{"compound": "NbRuCo", "space_group": "Imma", "system": "-1% equibiaxial strain in (100)", "method": "GGA-PBEsol", "unit-cell parameter a [Å]": 4.833, "unit-cell parameter b [Å]": 4.931, "c-axis lattice parameter [Å]": 6.830, "crystal density [g/cm^3]": 10.32, "mean nearest-neighbour distance [Å]": 2.550, "d_min(Co–first shell) [Å]": 2.417}
{"compound": "cristobalite-type BPO4", "space_group": "I-4", "system": "-0.8% equibiaxial strain in (001)", "expt.": "unstrained BPO4 (high-cristobalite type, I-4): density 2.802 g/cm³ (X-ray density); unstrained BPO4 (tetragonal, ordered low-cristobalite superstructure, I-4): a = 4.34, c = 6.65 Å (293 K, powder X-ray diffraction with LaB6 standard)", "method": "GGA-PBEsol", "unit-cell parameter a [Å]": 4.350, "c-axis lattice parameter [Å]": 6.703, "crystal density [g/cm^3]": 2.770, "mean nearest-neighbour distance [Å]": 1.477, "d_min(B–first shell) [Å]": 1.465, "longest center-to-vertex distance in the B coordination polyhedron [Å]": 1.465}
{"compound": "RuIr2Co", "space_group": "C2/m", "system": "(001) biaxial strain, ε∥ = +1.6%, ε⊥ = 0", "method": "BLYP", "electronic density of states near the Fermi level (within about 0.2 eV) [states/eV per atom]": 1.219, "mean Fermi velocity ⟨vF⟩ [10⁵ m/s]": 4.083, "spin polarization near the Fermi level [%]": -9.24, "max. atomic spin moment ms [μ_B]": 1.239}
{"compound": "Pd2GeBi", "space_group": "Cm", "system": "under an applied pressure of 7.5 GPa", "method": "SevenNet-0 (machine-learned potential)", "atomic volume [Å³ per atom]": 18.2}
{"compound": "rutile GeO2", "space_group": "P42/mnm", "expt.": "band gap 4.68 eV (rutile, 10 K, optical absorption)", "method": "GW (G₀W₀@PBE)", "calculated E_gap [eV]": 3.06}
{"compound": "NiHfO3", "space_group": "R-3", "system": "spins ferromagnetic", "method": "SCAN", "calculated E_gap [eV]": 2.96}
{"compound": "zinc-blende CdTe", "space_group": "F-43m", "system": "at 2 GPa", "expt.": "CdTe (F-43m) at ambient pressure: electron mass 0.11 m_e (298 K)", "method": "DFT-LDA", "average electron effective mass [mₑ]": 0.06}
{"compound": "TeI2", "space_group": "P42/mnm", "system": "under an applied pressure of 0.5 GPa", "method": "PBE+D3+SOC", "atomic volume [Å³ per atom]": 44.3}
{"compound": "Sc2InN3", "space_group": "P4/mmm", "system": "ε_[001] = +4.5%, uniaxial", "method": "r²SCAN", "atomic volume [Å³ per atom]": 12.1}
{"compound": "B2PN", "space_group": "P-4m2", "method": "GFN1-xTB (tight binding)", "direction-averaged hole mass mh (harmonic mean) [mₑ]": 0.403}
{"compound": "SrSc2B2O7", "space_group": "R32", "method": "r²SCAN", "ΔEf [eV atom⁻¹]": -3.20}
{"compound": "Sb2SSeTe", "space_group": "R3m", "system": "(0001) biaxial strain, ε∥ = -2.25%, ε⊥ = 0", "method": "PET-MAD-S 1.6+D3(BJ) (machine-learned potential)", "energy relative to the unstrained structure [meV per atom]": 9.178, "mean in-plane normal stress in the tension-positive convention [GPa]": -2.425}
{"compound": "shandite-type Rh3Pb2Se2", "system": "under an applied pressure of 4 GPa", "method": "GGA-PBEsol", "atomic volume [Å³ per atom]": 18.7}
{"compound": "Ba2SnTiO6", "space_group": "Amm2", "method": "revPBE", "ΔEf [eV atom⁻¹]": -2.58}
{"compound": "TiSiO4", "space_group": "Pmc21", "method": "GGA-PBE", "atomic volume [Å³ per atom]": 19.5}
{"compound": "ZrSn2GeO8", "space_group": "Cmm2", "method": "DFT-LDA", "ΔEf [eV atom⁻¹]": -2.43}
{"compound": "Rb4Cd3MnF12", "space_group": "R-3m", "method": "PBE+U", "max. atomic spin moment ms [μ_B]": 4.660}
{"compound": "Li2SrSnS4", "space_group": "I-42m", "system": "under an applied pressure of 2 GPa", "expt.": "Li2SrSnS4 (I-42m) at ambient pressure: volume 21.94 Å³/atom (296 K, diffraction)", "method": "GGA-PBEsol", "atomic volume [Å³ per atom]": 20.7}
{"compound": "HgZnS2", "space_group": "P3m1", "system": "on the lattice of CdZnS2", "method": "B3LYP", "calculated min. direct gap [eV]": 1.757}
{"compound": "SnO2", "space_group": "Cc", "expt.": "SnO2 (P42/mnm): volume 11.92 Å³/atom (diffraction)", "method": "GGA-PBE", "atomic volume [Å³ per atom]": 23.2}
{"compound": "monoclinic InSe", "system": "ε_[010] = +1.5%, uniaxial", "expt.": "unstrained InSe (gamma (layered), R3m): highest zone-centre phonon 227 cm⁻¹ (Raman)", "method": "PBE+D3(BJ)", "remark": "without LO-TO splitting", "highest phonon wavenumber at q = 0 (without LO–TO splitting) [1/cm]": 211}
{"compound": "VMoCl6", "space_group": "P-31m", "system": "+2% equibiaxial strain in (10-10)", "method": "rVV10", "atomic volume [Å³ per atom]": 24.3}
{"compound": "Sn2GeSi5", "space_group": "Cm", "method": "LAK", "remark": "doubtful: the gap is so narrow that the bands may be inverted", "average electron effective mass [mₑ]": 0.24}
{"compound": "ZrN", "space_group": "Fm-3m", "system": "at the lattice parameters of NbN", "expt.": "unstrained ZrN (Fm-3m): C11 471 GPa (295 K, neutron scattering); unstrained ZrN (fcc, Fm-3m): Young's modulus 510 GPa; unstrained ZrN (rock salt, Fm-3m): shear modulus 153 GPa (average shear modulus), C12 88 GPa, C44 138 GPa", "method": "PET-OMat-S (machine-learned potential)", "Voigt–Reuss–Hill shear modulus [GPa]": 162.8, "VRH Young's modulus [GPa]": 425.9, "elastic stiffness c11 [GPa]": 766.6, "elastic stiffness c12 [GPa]": 170.6, "elastic stiffness c44 [GPa]": 106.0}